First-principles data

CdZnMgS<sub>3</sub> (No. 1) | r²SCAN | electron effective mass 0.22 m_e
Sc<sub>3</sub>Se<sub>2</sub>P<sub>2</sub> (No. 12) | GGA-PBEsol | Debye temperature derived from elastic moduli 336.0 K
PtRu (No. 51) | AM05 | average DOS within approximately ±0.2 eV of the Fermi level 1.571 states/eV per atom | Fermi-surface average of v<sub>F</sub> 3.023 10⁵ m/s
AuBiOSe (No. 67) | LDA (VWN) | average DOS within approximately ±0.2 eV of the Fermi level 0.033 states/eV per atom
SrCa<sub>2</sub>Br<sub>6</sub> (No. 189) | GGA-PBEsol | cell volume per atom 27.3 Å³ per atom
Rh<sub>2</sub>IrTi<sub>3</sub> (No. 123) | HISS | average DOS within approximately ±0.2 eV of the Fermi level 0.287 states/eV per atom
Au<sub>2</sub>Ca<sub>2</sub>PSb (No. 156) | LDA | calculated energy band gap 0.00 eV
AlLaTe<sub>2</sub> (No. 6), -1.2% axial strain in the [001] direction | HSE (remark: without LO-TO splitting) | maximum zone-center phonon frequency (no LO-TO splitting) 291 1/cm
ordered HgS<sub>0.25</sub>Te<sub>0.75</sub> (No. 160) | r²SCAN | calculated energy band gap 0.00 eV
TaLa<sub>2</sub>KS<sub>4</sub>O<sub>2</sub> (No. 2) | GGA-PBEsol | cell volume per atom 22.3 Å³ per atom
Cu<sub>2</sub>MgO<sub>3</sub> (No. 59) | r²SCAN | E<sub>f</sub> -1.42 eV atom⁻¹
AuV<sub>2</sub> (No. 2) | HISS | cell volume per atom 14.4 Å³ per atom
HfTiRu2 (Fm-3m) | HSE | calculated energy band gap 0.00 eV
PdLaGe (No. 109) | HSE12s | calculated energy band gap 0.00 eV
VMn2Al (I4/mmm) | r²SCAN (remark: doubtful) | average DOS within approximately ±0.4 eV of the Fermi level 0.434 states/eV per atom | spin polarization near the Fermi level 16.35 % | highest phonon frequency at q = 0 for the cell used in the calculation 338.4 1/cm | highest spin magnetic moment among all atomic sites 3.353 μ_B [measured: VMn2Al (Fm-3m): ordered moment = 1.5 μB (for Mn, give or take 0.3, by neutron diffraction)]
L21 Fe<sub>2</sub>TiSi | LDA (remark: without LO-TO splitting) | maximum zone-center phonon frequency (no LO-TO splitting) 357 1/cm